DFT results

| Crystal | Symmetry | Case | measured | Functional | Remark | Result |
|---|---|---|---|---|---|---|
| Hf2ZrGeO8 | Cmmm | - | - | r2SCAN | - | formation energy -3.29 eV per atom |
| TiZnAl | P63/mmc | - | - | r2SCAN+D3(BJ)-ATM | - | formation energy -0.36 eV per atom |
| GeSi7 | Cm | - | - | LDA | doubtful | mean electron effective mass 0.26 electron masses |
| PtAgCuAl5 | P3m1, #156 | - | - | MACE-MPA-0 (machine-learned potential) | - | lowest optical phonon at the zone centre (negative if imaginary) 46.65 cm⁻¹ |
| K3Ba6SbAs2O3 | C2/m, #12 | - | - | PBEsol | - | mean electron effective mass 0.14 electron masses |
| L21 CrCo2Ge | - | - | - | PBEsol | - | net magnetic moment 1.00 μB per atom |
| VNi2Al | P4/mmm | - | - | PBEsol | without LO-TO splitting | highest zone-center phonon frequency 334 cm⁻¹ |
| LaAuGa2Al4 | P4/mmm | - | - | r2SCAN | - | density of states within about 0.2 eV of the Fermi level 0.222 states/eV per atom; shear modulus (Hill average) 45.93 GPa; Young's modulus (Hill average) 117.8 GPa; elastic constant C11 129.0 GPa; elastic constant C12 64.14 GPa; elastic constant C13 70.14 GPa |
| SrO (strontium oxide) | Pm-3m, #221 | under 15 GPa | - | PBEsol+D3 | doubtful | hole mass (harmonic mean over directions) 0.701 m_e |
| ZnTa2O6 (zinc tantalate) | P42/mnm, #136 | (100) biaxial strain, ε = +1.5% | unstrained ZnTa2O6 (Pbcn): volume = 11.32 Å³/atom (diffraction) | r2SCAN | - | volume 11.7 Å³ per atom |
| Ru2Co4Cu | R3m | - | - | MACE-MPA-0 (machine-learned potential) | without LO-TO splitting | highest zone-center phonon frequency 234 cm⁻¹ |
| MnFePd2Ni4 | P4/mmm, #123 | - | - | PET-OMat-S (machine-learned potential) | without LO-TO splitting | highest zone-center phonon frequency 257 cm⁻¹ |